Simulation summary

formula	space group	case	functional	V/N [Å³ per atom]	lab value
HfZrSi2O8	I-4m2	-1.5% biaxial strain in the (110) plane	GGA-PBEsol	11	-
HfTaNb2N4	C2/m	-	GGA-PBE	11	-
Na2CaV2O7	I4/mmm	-	PBE+U	12	-
Nb3Cr2N5	C2/m	-	PET-OMat-S (machine-learned potential)	10	-
Pd3As	I-4	(001) biaxial strain, ε = +1%	GGA-PBEsol	15	-
Ag2Se	P212121	(001) biaxial strain, ε = +1.5%	r2SCAN meta-GGA	20	unstrained Ag2Se (P212121): volume 19.86 Å³/atom (290 K, diffraction)
wurtzite MnO	-	ferromagnetic (11-20) planes stacked antiferromagnetically	GGA-PBEsol	12	MnO (P63mc): volume 13.26 Å³/atom (diffraction)
Ag3Cu3SnSb	Pmm2	at 8 GPa	PET-OMat-S (machine-learned potential)	16	-
SrCaSn2O6	P4/mmm	-	MACE-MPA-0 (machine-learned potential)	14	-
zincblende MgSe	-	-	GGA-PBE	27	-
delta′-Ti2N	-	-	GFN1-xTB (tight binding)	12	volume 12.58 Å³/atom (diffraction)
Pd2Ni2GeSi3	Pm	(010) biaxial strain, ε = -1.2%	GGA-PBE	14	-
CoSi	P63/mmc	-	SevenNet-0 (machine-learned potential)	14	-
InAl2N3	Cmc21	(001) biaxial strain, ε = +2%	PET-OMat-S (machine-learned potential)	12	-
TlCl	Fm-3m	-	GGA-PBE	35	TlCl (Pm-3m): volume 29.68 Å³/atom (diffraction)
EuAlGe	P-6m2	-	r2SCAN meta-GGA	23	-